First-principles data

* niobium disilicide (NbSi2) [P21/m]: GGA-PBEsol atomic volume 14.7 Å³/atom [experimental value: NbSi2 (P6222): volume 14.60 Å³/atom (diffraction)]
* PbV2 [I4/mmm]: vdW-DF3-opt1 atomic volume 16.3 Å³/atom
* Au2SnSTe2 [P3m1]: HSE06 hybrid DFT atomic volume 23.7 Å³/atom
* RbO2Cl [C2/c]: GGA-PBEsol atomic volume 23.8 Å³/atom
* In3CdBa [I-4m2], uniaxial strain ε = +1% along [100]: HISS atomic volume 29.4 Å³/atom
* CaNa2GeCl6 [R3], biaxial ε∥ = -0.75%, (0001) plane: vdW-DF-C09 atomic volume 24.8 Å³/atom
* Hf3WS8 [P-6m2]: r²SCAN+D3(BJ) atomic volume 21.0 Å³/atom
* ordered CsK0.5Rb0.5O2Cl [Cm]: MACE-MPA-0 (machine-learned potential) atomic volume 30.1 Å³/atom
* In2CuPSe2 [I-4m2], P = 8 GPa: SCAN+rVV10 atomic volume 22.3 Å³/atom
* Co5Cr [Cmmm]: r2SCAN meta-GGA (remark: doubtful) atomic volume 11.1 Å³/atom
* Ca4Ni3PtGa2 [Cm]: GGA-PBEsol atomic volume 19.2 Å³/atom
* Ba2SrAs2 [P-3m1], -1.5% biaxial strain in the (0001) plane: HSE06 hybrid DFT atomic volume 36.2 Å³/atom
* ordered PbGe0.75Sn0.25 [P3m1]: HSE06 hybrid DFT atomic volume 33.4 Å³/atom
* ordered K0.5Rb1.5Sr2BiAs [Imm2]: GGA-PBEsol atomic volume 42.2 Å³/atom
* ordered Hg0.5Zn0.5GeBi2 [I-4]: HSE06 hybrid DFT atomic volume 33.3 Å³/atom
* GaInNAs [R3m]: MACE-MPA-0 (machine-learned potential) atomic volume 19.5 Å³/atom